Computed values

According to r²SCAN, Ni3SnPbS2 (nickel tin lead sulfide) (space group #166) has a volume of 17.0 Å³/atom.

According to PET-MAD-S 1.6 (machine-learned potential), MgHgS2 (space group R3m) (+1.5% biaxial strain in the (0001) plane) has a volume of 24.8 Å³/atom.

According to MACE-MPA-0 (machine-learned potential), Zn4ZrP2Sb2 (space group #123) (remark: without LO-TO splitting) has a highest zone-center phonon of 326 cm-1.

According to DFT-LDA, ZrTi7Si8 (zirconium titanium silicide) (space group #47) (remark: doubtful: it includes the strain energy of another functional's geometry) has a formation energy of -0.61 eV/atom.

According to GGA-PBE, zinc-blende AlAs (space group F-43m) has a volume of 23.6 Å³/atom. In the lab, AlAs (F-43m) shows a volume of 22.67 Å³/atom (diffraction).

According to GGA-PBE, Dy2FeAl (space group P63cm) has a lattice constant a of 7.673 Å and a lattice constant c of 9.985 Å.

According to DFT-LDA, B2 YCu has a density of states within about 0.2 eV of the Fermi level of 0.602 states/eV per atom and a mean Fermi velocity of 5.676 10⁵ m/s.

According to PBE+D3(BJ), wurtzite InSb (space group #186) has a bulk modulus of 42 GPa. Experimentally, InSb (F-43m) has a bulk modulus of 46.9 GPa (298 K, from single-crystal elastic constants).

At the PBE+D3(BJ) level, W2S3Te (space group Imm2) shows an electron effective mass of 0.44 m_e.

At the r²SCAN level, Y3GaN4 (yttrium gallium nitride) (space group #166) shows a formation energy of -1.49 eV/atom.

According to GGA-PBE, WMo3S4Se4 (space group #6) (-1% biaxial strain in the (001) plane) has a hole mass (harmonic mean over directions) of 0.961 m_e.

According to GGA-PBE, CrNbF6 (space group I4/mmm) (+3% biaxial strain in the (001) plane) (remark: doubtful: the gap is so narrow that the bands may be crossed or inverted) has a computed band gap of 0.03 eV.